{"compound": "orthorhombic CsBaI3", "space_group": "Pnma", "method": "GGA-PBE", "calculated smallest direct gap [eV]": 4.10}
{"compound": "tetragonal LiBaSF", "space_group": "P4/nmm", "method": "HSE06", "calculated smallest direct gap [eV]": 4.61, "D_calc [g/cc]": 4.08, "formation energy with respect to competing phases [meV per atom]": 40}
{"compound": "KCuAu2S2", "space_group": "C2/m", "method": "HSE06", "calculated smallest direct gap [eV]": 2.47}
{"compound": "hexagonal RbAgSe", "space_group": "P-6m2", "method": "HSE06", "calculated smallest direct gap [eV]": 1.13}
{"compound": "cubic vanadia", "space_group": "I213", "method": "r2SCAN+U", "calculated smallest direct gap [eV]": 3.29, "measured": "V2O5 (Pmmn): smallest direct gap = 2.3 eV (powder, diffuse reflectance)"}
{"compound": "tetragonal Rb2CrF4", "space_group": "P4/mmm", "method": "r2SCAN+U", "calculated smallest direct gap [eV]": 3.15}
{"compound": "tetragonal Cs2LiSbF6", "space_group": "P4/nmm", "method": "HSE06", "calculated smallest direct gap [eV]": 6.42}
{"compound": "MgAl2H8", "space_group": "P-3m1", "method": "HSE06", "calculated smallest direct gap [eV]": 6.03}
{"compound": "orthorhombic NbI3Br", "space_group": "Cmc21", "method": "HSE06", "calculated smallest direct gap [eV]": 1.34}
{"compound": "monoclinic Ca3B2O4F4", "space_group": "C2", "method": "HSE06", "calculated smallest direct gap [eV]": 7.72}
{"compound": "tetragonal ArThSn2O4", "space_group": "P4/mmm", "method": "r2SCAN+rVV10", "calculated smallest direct gap [eV]": 2.74}
{"compound": "monoclinic RbNaPb2Se3", "space_group": "C2", "method": "HSE06", "calculated smallest direct gap [eV]": 1.96}
{"compound": "cubic K2NaBiF6", "space_group": "Fm-3m", "method": "HSE06", "calculated smallest direct gap [eV]": 6.34}
{"compound": "tetragonal RbLiZn3S4", "space_group": "I-4m2", "method": "HSEsol", "calculated smallest direct gap [eV]": 1.60, "D_calc [g/cc]": 3.19, "formation energy with respect to competing phases [meV per atom]": 316}
{"compound": "orthorhombic BaZrTe3", "space_group": "Pnma", "method": "r2SCAN+rVV10", "calculated smallest direct gap [eV]": 0.35}
{"compound": "tetragonal KAuCl3", "space_group": "I4/mmm", "method": "HSEsol", "calculated smallest direct gap [eV]": 1.26, "calculated band-gap energy (incl. SOC) [eV]": 1.19, "D_calc [g/cc]": 4.01, "formation energy with respect to competing phases [meV per atom]": 37}
{"compound": "orthorhombic ordered Na0.5Li0.5LuO2", "space_group": "Pmma", "method": "HSE06", "calculated smallest direct gap [eV]": 5.82}
{"compound": "cubic ordered Cs0.5Rb0.5CaF3", "space_group": "Fm-3m", "method": "r2SCAN0", "calculated smallest direct gap [eV]": 10.25, "D_calc [g/cc]": 3.83, "formation energy with respect to competing phases [meV per atom]": 3}
{"compound": "orthorhombic tellurium chloride pentafluoride", "space_group": "Pmn21", "method": "r2SCAN+D4", "calculated smallest direct gap [eV]": 3.96}
{"compound": "monoclinic Sr2Lu6O11", "space_group": "C2/m", "method": "HSE06", "calculated smallest direct gap [eV]": 4.86}
{"compound": "tetragonal SrB3O5Cl", "space_group": "P-421m", "method": "HSE06", "calculated smallest direct gap [eV]": 6.49}
{"compound": "KAg3ZrTe4", "space_group": "P-43m", "method": "HSE06", "calculated smallest direct gap [eV]": 2.85}
{"compound": "orthorhombic Cs5U2S4ICl8", "space_group": "Immm", "method": "r2SCAN+rVV10", "calculated smallest direct gap [eV]": 0.72}
{"compound": "IrSeI", "space_group": "P3m1", "method": "HSE06", "calculated smallest direct gap [eV]": 1.66}